Simulation summary

Q: What does DFT-r2SCAN give for the (110) surface of chalcopyrite CuInSe2 (I-42d)?
A: The ionization potential is 5.1 eV.
As measured, CuInSe2 (I-42d) has an ionisation energy of 5.65 eV (single crystal, (011) face, photoelectron spectroscopy).

Task: estimate the DFT-r2SCAN result for the (110) surface of Cu16Zn8SnGe7S32 (P-42m, No. 111) (remark: may be polar).
Answer: surface energy 0.6 J/m²